Computed values

Crystal, Symmetry, Case, Theory, Remark, Result, experiment
cubic diindium trioxide, -, at the r2SCAN geometry, HSE06, "on the structure from r²SCAN, of the electrons alone, at long wavelengths", n 2.01; optical birefringence 0.000, refractive index 1.95 (at 1250 nm)
bismuth orthosilicate (Bi4Si3O12), No. 220, -, B3LYP, -, compression modulus 51 GPa, -
sodium trihydrogen selenite (NaH3Se2O6), No. 14, -, PBE+D3, -, volume 11.9 A^3/atom, -
PdCrO2 delafossite, -, -, LAK, -, spin moment of chromium 2.42 Bohr magnetons, "ordered moment 2.2 μB (delafossite, single crystal, for Cr, 2 K, single-crystal neutron diffraction)"